Computed values

When tetragonal CaCu2GeTi (I-4m2) is calculated with DFT (PBEsol), the V/N is 17.1 A^3/atom.

We ran vdW-DF2 on monoclinic O9PbSi4 (C2) and found that its V/N is 11.9 A^3/atom.

We ran HSE06 hybrid DFT on TaMoGa (I4mm) and found that its theoretical energy gap is 0.00 eV.

When RhPt2Sn (P4/mmm) (+2.4% uniaxial strain along [110]) is calculated with HSE06 hybrid DFT, the V/N is 15.8 A^3/atom.

When tetragonal PdSi2YZn (I-4m2) is calculated with r²SCAN+SOC, the density of states within about 0.2 eV of the Fermi energy is 0.194 states/eV per atom.

We ran r²SCAN+D3(BJ) on tetragonal Ba2BrInO3 (P4/nmm) and found that its theoretical minimum direct band gap is 3.047 eV.

We ran r2SCAN meta-GGA on monoclinic AsAu2O8P (C2) (+2.4% uniaxial strain along [010]) (remark: doubtful: two programs disagree under PBEsol) and found that its a-axis length is 7.811 Å, its unit-cell edge length b is 5.925 Å, its ⟨dNN⟩ is 1.682 Å, its shortest center-to-vertex distance in the As coordination polyhedron is 1.696 Å and its maximum first-shell bond length around arsenic is 1.701 Å.

When Sr3Bi2 (P-3m1) is calculated with r2SCAN meta-GGA, the V/N is 40.9 A^3/atom.

When tetragonal AuBaGeSi2 (I4mm) is calculated with OFR2, the density of states within about 0.2 eV of the Fermi energy is 0.236 states/eV per atom.

We ran HSE06 hybrid DFT on cubic gallium tantalate (F-43m) and found that its CBM effective mass is 0.72 m_e.

We ran HISS on rhombohedral As5B2Ga2In (R3m) (at 1.5 GPa) and found that its theoretical minimum direct band gap is 0.622 eV.

We ran DFT (PBEsol) on SrPb5Te6 (C2/m) (remark: doubtful) and found that its low-frequency dielectric constant is 93.2.

When Hf4Se4TeS3 (P3m1) is calculated with evGW0@PBEsol, the theoretical energy gap is 1.11 eV.

We ran MACE-MPA-0 (machine-learned potential) on Ni5AgSn2 (Amm2) and found that its V/N is 13.9 A^3/atom.

We ran r²SCAN+SOC on CaYIr4 (F-43m) and found that its V/N is 17.8 A^3/atom.

When tetragonal ordered Mg0.5Cd0.5S (P-4m2) is calculated with DFT (PBEsol), the lowest optical-branch frequency at the BZ center (negative for an imaginary mode) is 49.45 cm^-1, the mean clamped-ion dielectric constant is 5.083, the polarization-averaged long-wavelength refractive index is 2.255 and the birefringence (ne − no) is -0.025.

When tetragonal Cr3V2 (I4/mmm) (+1% biaxial strain in the (110) plane, other dimensions held) is calculated with r2SCAN meta-GGA (remark: without LO-TO splitting), the highest phonon wavenumber at q = 0 (without LO–TO splitting) is 335 cm^-1.

We ran HSE06+D3(BJ) on triclinic CuC2NH2Br (P-1) (-1.2% biaxial strain in the (010) plane) and found that its theoretical minimum direct band gap is 2.476 eV.

We ran PET-OMAD-S (machine-learned potential) on L12 yttrium trialuminide and found that its Voigt–Reuss–Hill shear modulus is 61.18 GPa, its modulus of elasticity (Hill average) is 146.1 GPa, its elastic stiffness coefficient c11 is 154.9 GPa, its elastic stiffness coefficient c12 is 41.93 GPa, its elastic stiffness coefficient c44 is 64.52 GPa and its VRH Poisson's ratio is 0.194.

When Ta2IrCo5 (Amm2) is calculated with r2SCAN meta-GGA, the a-axis length is 4.183 Å, the unit-cell edge length b is 5.232 Å, the lattice parameter c is 8.985 Å, the crystal density is 14.34 g cm⁻³ and the ⟨dNN⟩ is 2.493 Å.

When monoclinic GeSi5TaTi2 (C2) is calculated with r2SCAN meta-GGA, the density of states within about 0.2 eV of the Fermi energy is 0.279 states/eV per atom.

We ran HSE06 hybrid DFT on WC-type niobium nitride (+2.4% shear strain between [11-20] and [0001]) and found that its lowest optical-branch frequency at the BZ center (negative for an imaginary mode) is 525.0 cm^-1.

We ran r2SCAN meta-GGA on monoclinic Se8Sn3Ti (P2/m) and found that its theoretical energy gap is 0.00 eV.

When tetragonal Lu2P3Zr (I4/mmm) is calculated with r2SCAN meta-GGA, the density of states within about 0.4 eV of the Fermi energy is 0.250 states/eV per atom and the highest zone-center phonon frequency of the computed cell is 324.6 cm^-1.

We ran GAM on PbFCl-type yttrium fluorosulfide and found that its low-frequency dielectric constant is 20.6.

We ran r2SCAN meta-GGA on cubic lithium antimonide (Fm-3m) (+3.6% shear strain between [110] and [001]) and found that its lowest optical-branch frequency at the BZ center (negative for an imaginary mode) is 145.0 cm^-1.

When monoclinic HfS3Te3Zr2 (Cm) is calculated with vdW-DF3-opt1, the density of states within about 0.2 eV of the Fermi energy is 0.184 states/eV per atom.

When rhombohedral Ba3Bi2 (R-3) is calculated with r2SCAN meta-GGA, the lowest optical-branch frequency at the BZ center (negative for an imaginary mode) is 40.04 cm^-1, the average κL at 300 K is 0.601 W m⁻¹ K⁻¹, the lattice thermal conductivity perpendicular to the c axis at 300 K is 0.620 W m⁻¹ K⁻¹, the c-axis lattice thermal conductivity at 300 K is 0.565 W m⁻¹ K⁻¹ and the lattice thermal conductivity (κxx + κyy + κzz)/3 at 300 K with one isotope per element is 0.602 W m⁻¹ K⁻¹.

When monoclinic lutetium tantalate (C2/m) is calculated with r2SCAN meta-GGA, the formation energy is -3.46 eV per atom.

We ran r²SCAN+rVV10 on Y2CoAl3 (Cm) and found that its density of states within about 0.2 eV of the Fermi energy is 0.747 states/eV per atom.

We ran PET-MAD-S 1.6 (machine-learned potential) on Ti (P6/mmm) (+1.5% uniaxial strain along [0001]) and found that its V/N is 17.3 A^3/atom. As measured, unstrained Ti (P63/mmc) has a volume of 17.66 Å³/atom (diffraction).

When orthorhombic ordered Zr0.5Ti1.5N (Amm2) is calculated with TM, the V/N is 13.2 A^3/atom.